Computed values

Task: estimate the PBE result for intermetallic In3Sn in Cmmm.
Answer: lattice constant a 6.958 Å, lattice constant b 8.774 Å and lattice constant c 3.613 Å

Task: estimate the r²SCAN result for ZnCr2O4 in I41/amd.
Answer: lattice constant a 5.915 Å and lattice constant c 8.268 Å
Experiment gives ZnCr2O4 (I41/amd) a = 5.889, c = 8.317 Å (6.9 K, synchrotron X-ray powder diffraction).

Task: estimate the PBEsol result for a Ga-on-Zn substitution (GaZn) (site 2 of 2) in mercury cadmium zinc sulfide HgCdZn2S4 in P3m1 (1 in 8).
Answer: lattice constant a 3.960 Å, lattice constant c 13.13 Å, mean distance from the doped site to its 4 nearest neighbours 2.393 Å and change in volume per atom 1.349 %

Q: What does PBEsol give for Ga4AlAs4Sb in P1?
A: The lattice constant a is 4.075 Å, the lattice constant b is 5.741 Å and the lattice constant c is 10.77 Å.